Computed values

r²SCAN+rVV10 gives BeKP in P6₃/mmc a shear modulus of 39 GPa and a Young's modulus of 94 GPa.
PBE gives SnNa₄Se₄ in P4̄2₁c a density of 3.46 g/cm³, an energy above competing phases of -27 meV/atom and a cohesive energy of 2.93 eV/atom. When SnNa4Se4 (tetragonal) is measured, the density is 3.61 g/cm³ (single crystal, calculated from X-ray cell).
r2SCAN predicts that Ni₄KS₄ in I4/m has a density of 4.48 g/cm³, an energy above competing phases of 61 meV/atom, a cohesive energy of 4.07 eV/atom and a states at Fermi level of 0.59 per eV per atom.
r²SCAN+U predicts that Fe₄MnF₁₅ in C2 has a density of 3.68 g/cm³ and an energy above competing phases of 4 meV/atom.
HSE06 gives NaP₂N₄H in P1 a calculated least direct gap of 6.50 eV and a density of 2.80 g/cm³.
PBEsol+U+V (U and V by linear response) predicts that CaFe2F6 in P-31m has a largest moment of an atom by PBEsol+U+V of 3.43 μB.
an optimally tuned hybrid with spin-orbit coupling gives K₄W₂O₆S₂·3H₂O in C2/c a calculated band gap of 6.85 eV.
r2SCAN predicts that SnCaGeO₅ in C2/c has a density of 5.03 g/cm³, an energy above competing phases of -16 meV/atom and a cohesive energy of 5.23 eV/atom.
r²SCAN+rVV10 gives defect chalcopyrite CdIn2Te4 in I-4 a bulk modulus of 29 GPa.
HSE06 predicts that PbV₃O₁₀P in Pna2₁ has a net moment of 0.13 μB/atom.
rev-vdW-DF2 predicts that YBiTe3 in R3m has an energy of formation of -0.82 eV/atom.
r2SCAN gives GaCoFeTi in F4̄3m a shear modulus of 137 GPa and a Young's modulus of 339 GPa.
PBE predicts that K4PdSn4 in F-43m has a volume of 33.6 Å³/atom.
the learned potential PET-MAD, at its own relaxed structure and not DFT's gives CsTlZrSe3 in Cmcm a volume in a learned potential, at its own relaxed structure of 35.52 Å³ per atom, a formation energy in a learned potential, at its own relaxed structures of -1.286 eV per atom and an energy above rivals in a learned potential, at its own relaxed structures of 83 meV per atom.
r2SCAN predicts that Be₂Ta₃ in P4/mbm has a net moment of 0.00 μB/atom.
r²SCAN+rVV10 gives Sr₂SbI in R3m an energy of formation of -1.52 eV/atom.
r2SCAN predicts that PdAgTl₂F₆ in Fm3̄m has a density of 7.51 g/cm³, an energy above competing phases of 10 meV/atom, a cohesive energy of 3.31 eV/atom and a states at Fermi level of 0.13 per eV per atom.
r2SCAN gives Ni₈FeMg₂Ca in R3̄m an energy of formation of -0.11 eV/atom.
r2SCAN predicts that Li3Ga in Fm-3m has a net moment of 0.00 μB/atom.
HSE06 gives Hf2Ta2O9 in P-1 a calculated least direct gap of 4.84 eV.
r²SCAN+rVV10 gives B₂S₂O₉ in C2 a net moment of 0.00 μB/atom.
r²SCAN+U predicts that Rb7Fe2F11 in C2/c has a largest atomic moment of 3.45 μB, a magnetisation of 0.00 T and a lead of parallel spins over the best other order of -29 meV per magnetic atom.
r2SCAN gives Cs2PtSn in Cmcm a net moment of 0.00 μB/atom.
r²SCAN+rVV10 predicts that ilmenite FeTiO3 in R-3 has a volume of 10.2 Å³/atom. As measured, it has a volume of 10.53 Å³/atom (diffraction).
r2SCAN gives PtAgCsTe₂ in P2/m a volume of 33.5 Å³/atom.
r²SCAN+rVV10 gives ThBiKS₄ in Cmc2₁ an energy of formation of -1.46 eV/atom.
r2SCAN gives Mn₄BaSiSb₂ in P4/mmm a largest atomic moment of 3.97 μB, a magnetisation of 0.00 T and a lead of parallel spins over the best other order of -260.3 meV per magnetic atom.
HSE06 predicts that Ta₂KCsS₆ in P3m1 has a calculated band gap of 0.89 eV.
r2SCAN gives Fe₃Nb₂Zr₂ in P6/mmm a density of 7.79 g/cm³, an energy above competing phases of 87 meV/atom, a cohesive energy of 5.50 eV/atom and a states at Fermi level of 0.77 per eV per atom.
r2SCAN gives CoFe₃HfLu in R3m a net moment of 1.18 μB/atom.
PBE predicts that cobalt triphosphide skutterudite has an energy of formation of -0.54 eV/atom. In the lab, it shows a formation enthalpy of -204.7 kJ/mol (298 K, relative to white phosphorus).
r²SCAN+rVV10 predicts that CrCsF₃ in P3₁21 has a density of 5.00 g/cm³, an energy above competing phases of 71 meV/atom and a cohesive energy of 4.34 eV/atom.